At the r²SCAN+rVV10 level, H substituting for O in GeO (space group Pca21) (1 in 16) shows a cell length a of 5.104 Å, a lattice parameter b of 5.232 Å, a c of 4.711 Å, an average distance from the dopant site to its 3 nearest neighbors of 2.030 Å and a ΔV/V (per-atom volumes) of -0.327 %.

According to r2SCAN meta-GGA, a zirconium dopant on a gold site in NbAu2 (space group P6/mmm) (x_Zr = 3.12%) has a cell length a of 4.673 Å, a c of 2.754 Å, an average distance from the dopant site to its 11 nearest neighbors of 2.928 Å and a ΔV/V (per-atom volumes) of 0.950 %.

At the r2SCAN meta-GGA level, Co substituting for Cu in Cu3NbS3Se (space group R3m) (1 in 12) shows a cell length a of 7.852 Å, a c of 9.444 Å, an average distance from the dopant site to its 6 nearest neighbors of 2.497 Å and a ΔV/V (per-atom volumes) of -0.231 %.

At the HSE06 hybrid DFT level, a sulfur dopant on an oxygen site (next to 1 W) in wolframite-type magnesium tungstate (substitution level 1/16) shows a cell length a of 4.878 Å, a lattice parameter b of 6.068 Å, a c of 4.895 Å, a mean nearest-neighbor distance d_NN of the dopant site of 2.164 Å and a ΔV/V (per-atom volumes) of 9.792 %.

According to DFT (PBEsol), Ni3Au (space group I4/mmm) has a cell length a of 3.646 Å and a c of 7.261 Å.

At the HSE06 hybrid DFT level, CuPtBiS3 (space group P212121) shows a cell length a of 4.998 Å, a lattice parameter b of 7.739 Å, a c of 12.76 Å, a D_calc of 7.591 g/cc, a ⟨d_NN⟩ of 2.366 Å and a shortest nearest-neighbor distance of 2.304 Å. In experiments on CuPtBiS3 (P212121), a = 4.925, b = 7.715, c = 12.838 Å (diffraction, on the paper's own axes).

According to DFT (PBEsol), a zinc dopant on an indium site in InSn (space group Pmmn) (x_Zn = 12.5%) (remark: doubtful: the k-mesh, or the interpolation on it, may be too coarse) has a cell length a of 3.622 Å, a lattice parameter b of 4.281 Å and a c of 6.577 Å.

According to r²SCAN+rVV10, a tin dopant on a zirconium site in 1T-zirconium ditelluride (substitution level 1/9) has a cell length a of 4.020 Å, a c of 6.731 Å, an average distance from the dopant site to its 6 nearest neighbors of 2.966 Å and a ΔV/V (per-atom volumes) of 1.639 %.

According to DFT (PBEsol), a nickel dopant on a cobalt site in TiRhCoIn (space group I-4m2) (substitution level 1/8) has a cell length a of 4.349 Å, a c of 6.137 Å, an average distance from the dopant site to its 8 nearest neighbors of 2.663 Å and a ΔV/V (per-atom volumes) of 0.071 %.

According to r2SCAN meta-GGA, MgZr3 (space group Pmmn) has a cell length a of 5.182 Å, a lattice parameter b of 6.270 Å, a c of 5.594 Å, a D_calc of 5.445 g/cc, a ⟨d_NN⟩ of 3.123 Å and a shortest nearest-neighbor distance of 3.110 Å.

According to HSE06 hybrid DFT, Cr substituting for Si in β-Y2Si2O7 (space group C2/m) (16.7% Cr) has a cell length a of 6.862 Å, a lattice parameter b of 9.032 Å, a c of 4.784 Å, an average distance from the dopant site to its 4 nearest neighbors of 1.751 Å and a ΔV/V (per-atom volumes) of 1.366 %.

At the DFT (PBEsol) level, a chlorine dopant on an oxygen site (2-fold site) in NaBiHf2O6 (space group C2/m) (substitution level 1/18) shows a cell length a of 11.36 Å, a lattice parameter b of 5.627 Å, a c of 5.596 Å, a mean nearest-neighbor distance d_NN of the dopant site of 2.429 Å and a ΔV/V (per-atom volumes) of 0.838 %.